DFT results

Q: What does PBE+D3(BJ) give for GeF4 [I4/mmm]?
A: The density is 3.721 g/cm³, the mean distance to the nearest neighbour is 1.795 Å, the lattice constant a is 3.834 Å and the mean distance from the Ge site to its 6 nearest neighbours is 1.849 Å.
Experimentally, GeF4 (I-43m) has a density of 3.148 g/cm³ (solid).

Q: What does PBE+D3(BJ) give for ordered Cd0.25Hg0.75Br2 [P-42m] (+1% equibiaxial strain in (001))?
A: The energy relative to the unstrained cell is 0.305 meV/atom and the mean in-plane stress, positive in tension is 0.163 GPa.

Q: What does MACE-MPA-0 (machine-learned potential) give for ordered CoNiSi0.5Ge1.5 [Pm] (-3% axial strain along [010] at fixed cross-section)?
A: The energy relative to the unstrained cell is 6.343 meV/atom and the uniaxial stress, positive in tension is -5.368 GPa.

Task: estimate the PBEsol result for ordered Ta0.5Nb0.5C [Cm].
Answer: density of states within about 0.4 eV of the Fermi level 0.332 states/eV per atom

Q: What does PBEsol give for Sc2AlGa3N6 [Pm]?
A: The mean distance from the Al site to its 6 nearest neighbours is 2.108 Å.

Task: estimate the PBE+D3(BJ) result for ordered Ga0.5Al0.5P [R3m].
Answer: hole mass (harmonic mean over directions) 0.293 m_e

Task: estimate the PBE result for InAl2N3 [P3m1] (at the lattice parameters of GaAl2N3).
Answer: mean distance to the nearest neighbour 1.864 Å and mean distance from the In site to its 4 nearest neighbours 2.049 Å

Task: estimate the PW91 result for ScAuF4 [R-3m] (remark: doubtful: it includes the strain energy of another functional's geometry).
Answer: formation energy -2.60 eV per atom

Task: estimate the EAM (force field) result for Zr2CoCu [Pm] (remark: doubtful: it relaxed to a cell whose proportions differ from the given one's by over 8%).
Answer: volume 16.2 Å³ per atom

Task: estimate the r2SCAN result for LiPdCrF6 [P-31c].
Answer: net magnetic moment 0.11 μB per atom

Q: What does PBEsol give for CdI2-type PdTe2 (+0.8% equibiaxial strain in (0001))?
A: The density of states within about 0.2 eV of the Fermi level is 0.467 states/eV per atom, the mean Fermi velocity is 6.999 10⁵ m/s, the energy relative to the unstrained cell is 1.185 meV/atom and the mean in-plane stress, positive in tension is 1.002 GPa.

Task: estimate the PBEsol result for AuAg7 [Pmm2].
Answer: formation energy -0.01 eV per atom

Q: What does PBE give for Li2BiSbO6 [P4/m] (at 6 GPa)?
A: The lattice constant a is 5.448 Å, the lattice constant c is 4.007 Å, the density is 6.153 g/cm³ and the mean distance to the nearest neighbour is 2.064 Å.

Task: estimate the PBE result for L10 FePt [P4/mmm] (-0.5% biaxial strain in the (001) plane).
Answer: density of states within about 0.2 eV of the Fermi level 0.655 states/eV per atom, mean Fermi velocity 5.169 10⁵ m/s, spin polarisation near the Fermi level -39.81 %, largest spin moment on one atom 2.912 μB, energy relative to the unstrained cell 0.600 meV/atom and mean in-plane stress, positive in tension -1.494 GPa
In experiments on FePt (P4/mmm), the ordered moment is 2.8 μB (for Fe, by neutron diffraction, on a bulk sample).

Task: estimate the r2SCAN result for GaP.
Answer: density 4.128 g/cm³, mean distance to the nearest neighbour 2.361 Å, lattice constant a 5.452 Å and mean distance from the Ga site to its 4 nearest neighbours 2.361 Å
Experiment gives it a density of 4.138 g/cm³ (cubic, 300 K) and a = 5.445 Å (sphalerite).

Task: estimate the r2SCAN result for TaNb [Cmmm].
Answer: volume 18.1 Å³ per atom